First-principles data

Pb4SnSe5 (R-3m), S substituting for Se (site 2 of 3), 20% S
functional: HSE06
lattice parameter a: 4.313 Å
lattice constant c: 52.85 Å
mean dopant–neighbour distance over the 6 closest atoms: 3.002 Å
relative variation of the volume per atom: -1.992 %

BaS3 (barium trisulfide) (Aea2)
functional: TASK
calculated E_g^dir: 2.119 eV
lab value: BaS3 (P-421m): optical gap = 2.6 eV (give or take 0.1, at room temperature, from a Tauc plot of transmittance, on a polycrystalline film)

TiMo2RuN4(11-20) surface (P-3m1), 7.1 Å thick layer
functional: HSE06
work function: 4.2 eV

C49 titanium disilicide, Mo dopant on a Si site (12-fold site), 12.5% Mo doping
functional: PBEsol
electronic DOS in a window of about ±0.4 eV centered on the Fermi energy: 0.478 states/eV per atom

TbNbO4 (C2/c)
functional: PBEsol
remark: doubtful: the gap is so narrow that the bands may be crossed or inverted
calculated band-gap energy: 0.1 eV

CuHgF5 (P-1), neutral F vacancy defect (next to 2 Cu), simulation box of 28 atoms
functional: r2SCAN
remark: doubtful
calculated maximum gap around the Fermi energy: 0.742 eV

YNbSi (I4/mmm)
functional: r2SCAN
lattice parameter a: 3.991 Å
lattice constant c: 15.62 Å
density: 5.604 g/cm³
average nearest-neighbor distance: 2.822 Å
min. internuclear distance: 2.765 Å

MoN2 (molybdenum dinitride) (P-6m2), (11-20) face, 14.4 Å thick layer
functional: r2SCAN
work function: 3.2 eV